Calculated properties

crystal & symmetry & system & functional & remark & calculated band gap [eV] & expt. \\
\hline
FeCoPd2B4 & Pm & - & vdW-DF-cx & - & 0.00 & - \\
Al2VSbO8 & P3m1 & (1,1) superlattice & AM05 & - & 2.96 & - \\
ZnCdSeTe & Pmm2 & 3 + 3 superlattice & PBE+D3(BJ) & - & 0.56 & - \\
MnFeW2Si4 & Pmm2 & 1 + 1 superlattice & PBE & - & 0.00 & - \\
stishovite (SiO2) & P42/mnm & - & HSE06@PBE & - & 7.15 & optical gap 8.75 eV (single crystal, 290 K, optical absorption threshold) \\
ordered ScCd0.5Hg0.5InC2 & P-4m2 & (1,1) superlattice & HSE06 & - & 0.88 & - \\
Ga4AsPSb2 & P-4m2 & 2 + 2 superlattice & PBE+D3(BJ) & doubtful: so small a gap may close between the k-points & 0.04 & - \\
Mn2Fe2Pt2CoNi & Pm & (1,1) superlattice & LDA & - & 0.00 & - \\
PtS2 & - & 2D sheet, 180°-twisted bilayer, S-on-S stacking & HSE06@PBE & - & 2.14 & - \\
tetragonal perovskite KNbO3 & - & - & PBEsol & - & 1.40 & - \\
NbMo3 & R-3m & - & PBEsol & - & 0.00 & - \\
ordered Al0.25In0.25Ga0.5Sb & P-4m2 & (1,1) superlattice & B3LYP & - & 0.00 & - \\
CsLaHf2O6 & Amm2 & - & HSE06@PBE & - & 5.34 & - \\
ordered Mg0.5Zn0.5O & P4/mmm & - & GW (G₀W₀@PBE) & - & 3.75 & Mg0.5Zn0.5O (alloy): band gap 4.5 eV (film) \\
Pt3Se4Te2 & - & 2D sheet, bilayer, parallel stacking, Se over Te & LDA & - & 0.00 & - \\
TaMoSe2S2 & P3m1 & (4,4) superlattice & rev-vdW-DF2 & - & 0.00 & - \\
SrSeS & Cmmm & 1 + 1 superlattice & HSE06@PBE & - & 1.86 & - \\
Mn2CuCoGe2 & P-6m2 & - & SCAN & - & 0.00 & - \\
SnO2 & - & 2D sheet, 180°-twisted bilayer, O-on-O stacking & HSEsol & - & 3.86 & - \\
HfTaZr2Nb2N6 & P3m1 & 1 + 1 superlattice & r²SCAN & - & 0.00 & - \\
WVN2 & Pmma & - & r²SCAN & - & 0.00 & - \\
W2Se3Te & P3m1 & - & HSE06@PBE & - & 1.14 & - \\
Fe2Rh2N & P4/mmm & - & PBEsol & - & 0.00 & - \\
ordered Mg0.5Cd0.5S & I-42d & - & LDA & - & 1.96 & - \\